Computed values

Crystal  Space group  Case  Theory  Result  lab value
Hf-Fe-Co compound HfFeCo4  F-43m  neutral H at an interstitial site (H_i), supercell of 24 atoms  r2SCAN meta-GGA  density of states within about 0.4 eV of the Fermi level 0.885 states/eV per atom; spin polarisation near the Fermi level -57.76 %; net spin moment of the cell 35.04 μB; largest spin moment on one atom 3.109 μB  -
La-Ir-Pt-Ga compound LaIrPtGa2  Cmme  Au incorporated on the Pt sublattice (AuPt), 1 in every 6 substituted  PET-OMat-S (machine-learned potential)  substitution energy 0.80 eV  -
ordered In0.6Ga0.4P0.4As0.6  Cm  neutral In on the Ga site (InGa) (next to 3 As and 1 P), 30-atom supercell, elemental reference states  MACE-MPA-0 (machine-learned potential)  formation energy 0.31 eV  -
silicon diarsenide (SiAs2)  -  neutral As vacancy (VAs) (site 3 of 4) in a sheet, supercell of 48 atoms  DFT-LDA  electron affinity 5.18 eV  -
Pd3S2  R32  -  r2SCAN+rVV10  density of states within about 0.2 eV of the Fermi level 0.360 states/eV per atom  -
Fe-Pt-Pd compound Fe4Pt3Pd2  C2/m  -  r2SCAN meta-GGA  density of states within about 0.2 eV of the Fermi level 0.646 states/eV per atom; spin polarisation near the Fermi level -63.45 %; largest spin moment on one atom 3.338 μB  -
Ti-Ni compound Ti4Ni3  R-3  W incorporated on the Ti sublattice (WTi) (site 1 of 3), 1 in every 16 substituted  r2SCAN meta-GGA  density of states within about 0.4 eV of the Fermi level 1.159 states/eV per atom  -
Ba2WO5 (barium tungsten oxide)  Pnma  Sb incorporated on the W sublattice (SbW), 1 in every 4 substituted  DD-r2SCANH  computed widest gap near the Fermi level 3.501 eV; computed gap between filled and empty levels 0.898 eV; net spin moment of the cell 1 μB; largest spin moment on one atom 0.454 μB  undoped Ba2WO5 (Pnma): band gap 3.9 eV (powder, UV-vis diffuse reflectance)
Al6As5Se  C2/m  -  SOGGA  volume 18.0 Å³ per atom  -
RhPtNi2  P4mm  (110) surface, 3.8 Å film  GGA-PBEsol  surface energy 2.50 J/m²  -
SrTa4O11  P6322  V substituting for Ta (site 2 of 2), 1 in 8  HSE06 hybrid DFT  computed widest gap near the Fermi level 3.817 eV; computed gap between filled and empty levels 3.817 eV  -
Au-Ag-Zn-Ni compound Au6Ag15Zn10Ni2  Cm  two dopants in close proximity  r2SCAN meta-GGA  density of states within about 0.4 eV of the Fermi level 0.333 states/eV per atom  -